DFT results

| Formula | Space group | Theory | Result | observed |
|---|---|---|---|---|
| KNi₃Ge₂ | P6₃/mmc | r2SCAN | elongation of the equilibrium shape 1; flatness of the equilibrium shape 1.82; share of the equilibrium shape on its main form of face 40 %; mean surface energy of the equilibrium shape 0.87 J/m²; formation energy of a 5 nm particle -0.089 eV per atom; sphericity of the equilibrium shape 0.89 | - |
| Al4SiC4 | P63mc | r2SCAN | bulk modulus 163 GPa | bulk modulus 182 GPa (powder, 295 K, energy-dispersive synchrotron X-ray diffraction to 6 GPa) |